Crystal & Symmetry & System & measured & Functional & Mean atomic volume [Å3/atom] \\
\hline
FeCoNi2 & Pmmm & (001) biaxial strain, ε = -3% & - & DFT (PBEsol) & 10.2 \\
K2Hg3Ge2S8 & C2 & - & volume = 25.76 Å³/atom (293 K, diffraction) & DFT (PBE) & 28.0 \\